Task: estimate the RS-DDH result for TaAuBr6 [R-3] (pressure: 2 GPa).
Answer: computed band gap 1.5 eV

Task: estimate the MS2 result for IrMnZrGe [F-43m].
Answer: computed band gap 0.8 eV

Task: estimate the MS1 result for FeLiI4 [P2/m] (ISPIN = 1).
Answer: computed band gap 0.0 eV

Q: What does LDA give for NiSe2 [Pbca] (using the PdSe2 cell parameters)?
A: The computed band gap is 0.0 eV.

Q: What does DD-r2SCANH give for CClN [Pmmn] (pressure: 1.5 GPa)?
A: The computed band gap is 9.2 eV.

Q: What does HSE06+D3(BJ) give for Ti2Hf3Se9Te [P3m1] (-1.5% [11-20] uniaxial strain)?
A: The computed band gap is 0.0 eV.

Q: What does r2SCAN+D3(BJ) give for 3R-NbS2 [R3m] (pressure: 1 GPa)?
A: The computed band gap is 0.0 eV.
Measurements on NbS2 (P63/mmc) at ambient pressure find a band gap of 0 eV (a metal, no gap).

Q: What does LDA give for LuF3 [Pmmn] (on the lattice of LaF3)?
A: The computed band gap is 5.5 eV.

Q: What does GW (G0W0@PBEsol) give for PtAg [Pm-3m]?
A: The computed band gap is 0.0 eV.

Q: What does HSE12s give for Y3Sc3P2As3Sb [Cm]?
A: The computed band gap is 0.0 eV.

Q: What does HSE12s give for C6H10N22O4 [P-1]?
A: The computed band gap is 4.1 eV.

Task: estimate the HSE03 result for TaS2 [R-3m] (-1% [11-20] uniaxial strain).
Answer: computed band gap 0.0 eV

Q: What does HSE06 give for Ag2AuTe2 [C2/m] ((010) in-plane biaxial strain of +2.4%, no out-of-plane cell relaxation)?
A: The computed band gap is 0.0 eV.

Task: estimate the HSE06 result for PbZr2La [Cmcm] (using the LaZr2Sn cell parameters).
Answer: computed band gap 0.0 eV

Q: What does HSE06 give for Sc2S3 [Fddd] (pressure: 1.5 GPa)?
A: The computed band gap is 1.9 eV.
As measured, Sc2S3 (Fddd) at ambient pressure has a band gap of 2.8 eV.

Q: What does HSE06+D3 give for NOClF4 [I4cm] (at 1 GPa)?
A: The computed band gap is 3.7 eV.

Task: estimate the HSE06+D3 result for B2S2O9 [C2] (+1% biaxial strain in the (001) plane).
Answer: computed band gap 9.2 eV

Task: estimate the HSE06+D3 result for SiF4 [I-43m].
Answer: computed band gap 10.2 eV

Task: estimate the r2SCAN result for SnPb5S3Te3 [P3m1].
Answer: computed band gap 0.6 eV

Task: estimate the HSE06 result for Ta3Ba4NaO12 [Im-3m] (applied [110]–[001] shear of +1.5%).
Answer: computed band gap 4.6 eV

Q: What does SCAN give for GaPdSc [P-62m]?
A: The computed band gap is 0.0 eV.

Task: estimate the GW (G0W0@PBE) result for CuAu-ordered Ga2PAs [P-4m2] ((001) in-plane biaxial strain of +2%, no out-of-plane cell relaxation).
Answer: computed band gap 1.3 eV
Experimentally, unstrained GaP0.5As0.5 (alloy, F-43m) has a band gap of 2.05 eV.

Q: What does HISS give for Ge2H12B2N2 [P21/c]?
A: The computed band gap is 5.6 eV.

Q: What does BEEF-vdW give for CoFeMn2N4 [I-4]?
A: The computed band gap is 0.0 eV.

Task: estimate the HSE06 result for Pb3SnTe4 [C2/m] (+1% biaxial strain in the (001) plane).
Answer: computed band gap 0.8 eV

Q: What does HSE06 give for Cu2Ag5 [I4/mmm]?
A: The computed band gap is 0.0 eV.

Task: estimate the rev-vdW-DF2 result for ScGe2 [Cmcm].
Answer: computed band gap 0.0 eV
In the lab, it shows a band gap of 0 eV (a metal, no gap).

Q: What does optB86b-vdW give for a sheet of PtNbSe2Te2?
A: The computed band gap is 0.0 eV.

Task: estimate the HSE06 result for scheelite-type MoBaO4.
Answer: computed band gap 5.7 eV
Measurements on it find an optical gap of 4.3 eV (scheelite, powder, solid-state synthesis at 900 C, crystallite size 154 nm, UV-Vis absorption).

Q: What does vdW-DF-C09 give for Al6WTa [C2/m]?
A: The computed band gap is 0.0 eV.

Q: What does HSE06 give for layered perovskite MnRb2F4?
A: The computed band gap is 4.0 eV.

Task: estimate the PBEsol result for α-MnSO4 (-3.6% equibiaxial strain in (001)).
Answer: computed band gap 1.3 eV